When the (100) surface plane of As2La3P in #71 (thickness t = 8.6 Å) is calculated with HSE06 (remark: doubtful: this k-mesh is coarse for a metal), the ionization potential is 3.73 eV.

When a nanosheet of germanium monosulfide in #186 (2-layer slab) is calculated with LDA (remark: doubtful), the electron affinity is 4.90 eV. Experiment gives GeS (Pnma) an electron affinity of 4.11 eV (photoemission ionisation energy minus band gap).

When a nanosheet of HfS2Te2Zr is calculated with r²SCAN, the work function is 5.04 eV.

When neutral V(Co) in Br3CoFr in #194 (30-atom supercell) is calculated with BEEF-vdW, the net spin moment of the cell is 17 μB and the largest spin moment on one atom is 2.563 μB.

When the (100) surface plane of As2Ga5P2Sb in #5 (thickness t = 4.5 Å) is calculated with TM (remark: doubtful: it includes the strain energy of another functional's geometry), the surface energy is 1.20 J/m².

We ran r2SCAN+rVV10 on neutral He(i) in BaCoO8S2 in #12 (36-atom supercell) and found that its net spin moment of the cell is 9 μB and its largest spin moment on one atom is 2.666 μB.

We ran r²SCAN on the (010) surface plane of CuFe5Ni6 in #65 (thickness t = 10.5 Å) and found that its density of states within about 0.2 eV of the Fermi level is 0.651 states/eV per atom, its spin polarisation near the Fermi level is -68.48 % and its largest spin moment on one atom is 3.307 μB.

We ran LDA on MgHgZn2Te2Se2 in P1 and found that its volume is 27.1 Å³ per atom.

When the (010) surface plane of AuNaSe2 in #14 (thickness t = 12.5 Å) is calculated with vdW-DF-cx (remark: doubtful: the gap is so narrow that the bands may be crossed or inverted), the calculated smallest direct gap is 0.141 eV.

When Ra4Mg4SbP3H4 in P3m1 is calculated with PET-MAD-S 1.6 (machine-learned potential), the shear modulus (Hill average) is 18.22 GPa, the Young's modulus (Hill average) is 47.53 GPa, the elastic constant C11 is 75.85 GPa, the elastic constant C12 is 34.57 GPa, the elastic constant C13 is 28.20 GPa and the elastic constant C33 is 45.53 GPa.

When neutral V(N) (site 2 of 8) in Al4B3GaN8 in #8 (32-atom supercell) is calculated with HSE06, the mean outward shift of the defect site's first shell of neighbours is 0.149 Å and the largest shift of a host atom is 0.370 Å.

We ran r²SCAN on Na(Nb) in cubic niobium carbide (on 1 of 16 sublattice sites) and found that its substitution energy is 3.83 eV.